Simulation summary

We ran r2SCAN+D4 on aluminium arsenide (-2% [111] uniaxial strain) and found that its average volume per atom is 22 Å³/atom. When unstrained AlAs (F-43m) is measured, the volume is 22.67 Å³/atom (diffraction).
When CeMg (space group Pm-3m) (+1.6% [001] uniaxial strain) is calculated with GGA-PBE, the average volume per atom is 30 Å³/atom. When unstrained CeMg (Pm-3m) is measured, the volume is 29.61 Å³/atom (diffraction).